DFT results

We ran HSE06 hybrid DFT on the strontium beryllium sulfide SrBeS₂ (I4̄2d) and found that its calculated lowest direct bandgap is 3.60 eV and its calculated band-gap energy (incl. SOC) is 3.60 eV.

When the potassium silver selenide KAgSe (P4/nmm) is calculated with HSE06 hybrid DFT, the calculated lowest direct bandgap is 1.43 eV and the calculated band-gap energy (incl. SOC) is 1.34 eV.

When the sodium magnesium gallium telluride NaMg₂GaTe₄ (Pmn2₁) is calculated with HSE06 hybrid DFT, the calculated lowest direct bandgap is 2.85 eV and the calculated band-gap energy (incl. SOC) is 2.52 eV.

We ran HSE06 hybrid DFT on As₆S₅ (P1) and found that its calculated lowest direct bandgap is 2.36 eV.

When CaHg2F6 (P-62m) is calculated with r2SCAN+rVV10, the calculated lowest direct bandgap is 2.39 eV.

We ran HSE06 hybrid DFT on the yttrium copper hydride YCuH₄ (P4/nbm) and found that its calculated lowest direct bandgap is 1.63 eV and its calculated band-gap energy (incl. SOC) is 1.38 eV.

When the lanthanum lutetium iodide LaLuI₆ (R3) is calculated with HSE06 hybrid DFT, the calculated lowest direct bandgap is 4.32 eV, the theoretical density is 4.33 g/cm³ and the formation energy with respect to competing phases is 12 meV atom⁻¹.

When AgCd₄Al(BF₄)₄F₁₀ (P1̄) is calculated with HSE06 hybrid DFT, the calculated lowest direct bandgap is 3.52 eV and the calculated band-gap energy (incl. SOC) is 3.49 eV.

When the mercury indium tin phosphide HgIn₂SnP₄ (P4̄2m) is calculated with HSE06 hybrid DFT, the calculated lowest direct bandgap is 0.70 eV.

We ran HSE06 hybrid DFT on the barium lanthanum oxide Ba₃La₄O₉ (R3) and found that its calculated lowest direct bandgap is 4.40 eV, its calculated band-gap energy (incl. SOC) is 4.35 eV, its theoretical density is 5.87 g/cm³ and its formation energy with respect to competing phases is 47 meV atom⁻¹.

We ran HSE06 hybrid DFT on the hafnium titanium oxide HfTi₂O₆ (C2/c) and found that its calculated lowest direct bandgap is 4.30 eV, its theoretical density is 5.57 g/cm³ and its formation energy with respect to competing phases is 27 meV atom⁻¹.

When ordered Mg₀.₂₅Zn₀.₇₅O (Pm3̄m) is calculated with HSE06 hybrid DFT, the calculated lowest direct bandgap is 4.26 eV, the theoretical density is 6.12 g/cm³ and the formation energy with respect to competing phases is 96 meV atom⁻¹. Experiment gives Mg0.25Zn0.75O (alloy, P63mc) a band gap of 3.83 eV (film, optical absorption).

We ran HSE06 hybrid DFT on BaGa2Se4 (Cccm) and found that its calculated lowest direct bandgap is 2.95 eV.

When BiScO4 (P4/nbm) is calculated with HSE06+D3, the calculated lowest direct bandgap is 2.51 eV and the theoretical density is 7.77 g/cm³.

When Hf₂GeSeS₄ (P2₁/m) is calculated with HSE06 hybrid DFT, the calculated lowest direct bandgap is 1.15 eV and the calculated band-gap energy (incl. SOC) is 1.04 eV.

When the strontium gold oxide Sr₂Au₂O₇ (Imma) is calculated with HSE06 hybrid DFT, the calculated lowest direct bandgap is 1.17 eV.